Li$_2$AgIn (F$\bar{4}$3m) | DFT (PBE) | atomic volume 17.9 Å3/atom; vs experimental value: volume 17.74 Å³/atom (diffraction)
Cd$_3$Be$_3$S$_5$Se (P3m1), -1% uniaxial strain along [0001] | DFT (r2SCAN) | hole effective mass (harmonic mean over directions) 0.613 m₀ | E$_{strain}$ 0.954 meV/atom | uniaxial stress σ (positive in tension) -1.384 GPa
FeMnNi (P3m1) | PET-OMat-S (machine-learned potential) | VRH shear modulus G 107.2 GPa | E$_{VRH}$ 249.2 GPa | elastic modulus C$_{11}$ 291.9 GPa | elastic modulus C$_{12}$ 52.09 GPa | elastic modulus C$_{13}$ 15.58 GPa | elastic modulus C$_{33}$ 356.9 GPa; vs experimental value: FeMnNi (alloy, Fm-3m): shear modulus 76.1 GPa (293 K)
Ga$_2$AlAs$_3$ (Imm2) | HSE06@PBE | computed E$_g$ 1.37 eV